First-principles data

| crystal | symmetry | system | theory | mean atomic volume [Å3/atom] | experimental value |
|---|---|---|---|---|---|
| B6N5As | Amm2, #38 | - | PBE+D3(BJ) | 10.0 | - |
| titanium tantalum vanadium silicide (TiTaVSi6) | P2, #3 | - | r2SCAN meta-GGA | 13.7 | - |
| intermetallic Fe2CoNi | P2/m, #10 | - | DFT (PBEsol) | 10.9 | - |
| chalcopyrite AgInSe2 | I-42d | -1% biaxial strain in the (001) plane | DFT (PBEsol) | 27.1 | unstrained AgInSe2 (I-42d): volume 27.27 Å³/atom (diffraction) |
| lithium platinum vanadium oxide (LiPtVO4) | Imma, #74 | - | PBE+U | 11.5 | - |
| rhombohedral BiFeO3 | R3c | at 3 GPa | PBEsol+U | 11.9 | BiFeO3 (R3c) at ambient pressure: volume 12.48 Å³/atom (diffraction) |
| AuCu3-type Ga3Lu | - | +4.5% uniaxial strain along [111] | PET-OMat-S (machine-learned potential) | 19.3 | unstrained Ga3Lu (Pm-3m): volume 18.11 Å³/atom (diffraction) |
| nickel zinc oxide (Ni4ZnO5) | Immm, #71 | +1% biaxial strain in the (001) plane | SevenNet-0 (machine-learned potential) | 9.7 | - |
| ordered Cd0.5Zn0.5Ga2O4 | C2/m, #12 | +0.5% biaxial strain in the (001) plane | GFN1-xTB (tight binding) | 11.6 | - |
| CdLi2SiSe4 | I-4, #82 | - | DFT (PBEsol) | 23.9 | - |
| ruthenium silicide (Ru3Si2) | P-6m2, #187 | - | PET-OMat-S (machine-learned potential) | 14.8 | - |
| magnesium copper aluminum oxide (MgCuAl4O8) | F-43m, #216 | - | DFT (PBEsol) | 9.5 | - |
| cubic Laves phase PbAu2 | - | -0.8% biaxial strain in the (001) plane | PET-OMAD-S (machine-learned potential) | 20.9 | unstrained PbAu2 (Fd-3m): volume 20.75 Å³/atom (diffraction) |
| Hf3Nb5C2N6 | Amm2 | +1% biaxial strain in the (001) plane | PET-OMAD-S (machine-learned potential) | 11.2 | - |
| ZnLa2SiO6 | P4/mmm, #123 | - | MACE-MPA-0+D3(BJ) (machine-learned potential) | 11.3 | - |
| inverse perovskite AuRb3O | - | - | DFT (PBE) | 35.7 | volume 33.29 Å³/atom (diffraction) |
| ScAlO3 | R32 | - | DFT (PBE) | 10.3 | ScAlO3 (Pnma): volume 9.30 Å³/atom (diffraction) |
| InBPAs | R3m, #160 | - | DFT (PBE) | 19.6 | - |
| chromium fluoride (Cr2F5) | C2/c, #15 | -0.75% uniaxial strain along [010] | DFT (PBE) | 13.2 | unstrained Cr2F5 (C2/c): volume 12.85 Å³/atom (diffraction) |
| intermetallic Mo2Ni9Ga3 | P-3m1, #164 | - | DFT (PBE) | 13.6 | - |
| intermetallic Ru3Rh | Pm-3m, #221 | - | PET-MAD-S 1.6 (machine-learned potential) | 13.6 | - |
| potassium copper antimonide (K5CuSb2) | R-3m, #166 | +2.4% biaxial strain in the (0001) plane | DFT (PBEsol) | 36.4 | - |
| zirconium oxide (ZrO2) | Pca21, #29 | -0.5% biaxial strain in the (001) plane | DFT (PBE) | 11.6 | unstrained ZrO2 (Pca21): volume 11.28 Å³/atom (diffraction) |
| hafnium niobium oxide (HfNb3O8) | Immm, #71 | - | r2SCAN meta-GGA | 12.0 | - |